At the rev-vdW-DF2 level, Tl2Te3 (space group Cc) shows a formation enthalpy of -0.14 eV per atom. As measured, Tl2Te3 (C2/c) has a formation enthalpy of -90.2 kJ/mol (at 298 K, by electromotive force measurements). According to HSEsol, A15 IrV3 (space group Pm-3n, no. 223) has a formation enthalpy of -0.63 eV per atom. At the vdW-DF2 level, Ca3LiO6Os (space group R-3c, no. 167) shows a formation enthalpy of -2.64 eV per atom. At the r2SCANh level, pyrite-type nickel diselenide shows a formation enthalpy of -0.48 eV per atom. Measurements on it find a formation enthalpy of -115.5 kJ/mol (298.15 K, direct reaction calorimetry). According to PBE+U, Ag2MoI4O14 (space group C2/c) has a formation enthalpy of -0.83 eV per atom. At the PBE+D3 level, rocksalt rubidium fluoride shows a formation enthalpy of -2.74 eV per atom. Experiment gives it a formation enthalpy of -549.3 kJ/mol (298 K). At the RPA level, L12 Pd3Sn (on the r2SCAN structure) (remark: from white Sn) shows a formation enthalpy of -0.58 eV per atom. According to PET-OMat (a learned potential that was trained on PBE), at its own relaxed structure and not DFT's, aluminum iodide (space group P21/c, no. 14) has a formation enthalpy of -0.67 eV per atom. In the lab, it shows a formation enthalpy of -314.6 kJ/mol (298.15 K). At the PET-MAD (a learned potential that was trained on r2SCAN), at its own relaxed structure and not DFT's level, Cu2La (space group P6/mmm, no. 191) shows a formation enthalpy of -0.20 eV per atom. At the PBE+D3 level, demicheleite-(Br) (bismuth sulfobromide) shows a formation enthalpy of -0.60 eV per atom. Experiment gives it a formation enthalpy of -168 kJ/mol (give or take 0.02, at 298 K, from decomposition pressures). According to r2SCAN+rVV10, perovskite samarium scandate has a formation enthalpy of -3.89 eV per atom. According to PBEsol, ferric selenite (space group P63/m, no. 176) has a formation enthalpy of -0.94 eV per atom. In the lab, Fe2(SeO3)3 (phase not stated) shows a formation enthalpy of -1706.2 kJ/mol (298 K). According to r2SCAN+D4, Na2O (space group Fm-3m) has a formation enthalpy of -1.38 eV per atom. In experiments on it, the formation enthalpy is -414.22 kJ/mol, or -1.431 eV/atom (298.15 K). At the r2SCAN, corrected for spin-orbit coupling level, Cs2MgSn3Se8 (space group P212121) shows a formation enthalpy of -0.89 eV per atom. At the r²SCAN level, Ba2V4Te3O18 (space group C2/c) shows a formation enthalpy of -2.27 eV per atom. According to BLYP, Ni3Ti-type Pd3Zr has a formation enthalpy of -0.81 eV per atom. Experiment gives it a formation enthalpy of -337.6 kJ/mol (powder, direct synthesis calorimetry). According to BLYP, L12 trinickel silicide has a formation enthalpy of -0.28 eV per atom. Experiment gives it a formation enthalpy of -149 kJ/mol (298 K). According to LDA, full-Heusler Ni2SnZr has a formation enthalpy of -0.56 eV per atom. At the revPBE level, B2 ScRh (space group Pm-3m) shows a formation enthalpy of -0.99 eV per atom. In experiments on ScRh (Pm-3m), the formation enthalpy is -189 kJ/mol (powder, direct synthesis calorimetry). At the r2SCAN+rVV10 level, alpha-indium(I) chloride (space group P213, no. 198) shows a formation enthalpy of -1.01 eV per atom. Experiment gives it a formation enthalpy of -186 kJ/mol, or -0.964 eV/atom (298 K). According to r2SCAN0, nickel subsulfide (space group R32, no. 155) has a formation enthalpy of -0.58 eV per atom. Experimentally, it has a formation enthalpy of -47.5 kcal/mol (298 K, H2-H2S equilibrium). At the PBEsol level, zircon-type yttrium phosphate shows a formation enthalpy of -3.13 eV per atom. At the B3LYP level, Rb2In2(Te4O10)(TeO3)2 (space group P-1) shows a formation enthalpy of -1.28 eV per atom. At the PBE level, chalcopyrite CuAlS2 (space group I-42d) shows a formation enthalpy of -0.82 eV per atom. At the r2SCAN0 level, BiEuO9W2 (space group Pnma, no. 62) shows a formation enthalpy of -2.32 eV per atom. According to r²SCAN, LiSrAl3N4 (space group P-1) has a formation enthalpy of -1.38 eV per atom. According to B3LYP, Cs2HgSn3S8 (space group P212121) (remark: it relaxed far from the starting structure) has a formation enthalpy of -0.69 eV per atom. According to HSE06+D3, CdI2-type magnesium iodide has a formation enthalpy of -1.22 eV per atom. As measured, MgI2 (P-3m1) has a formation enthalpy of -364.1 kJ/mol (quoted from a thermochemical compilation). At the r2SCAN+rVV10 level, hexagonal cerium(III) oxide shows a formation enthalpy of -3.66 eV per atom. When it is measured, the formation enthalpy is -1822.6 kJ/mol (298 K). At the r2SCAN+D4 level, Cl7Nb3Se5 (space group P21/m, no. 11) shows a formation enthalpy of -1.24 eV per atom. At the HSE06 level, Yb-211 (BaCuO5Yb2) shows a formation enthalpy of -2.64 eV per atom. At the PBE+D3 level, GeIn2Li2Se6 (space group Cc, no. 9) shows a formation enthalpy of -0.68 eV per atom.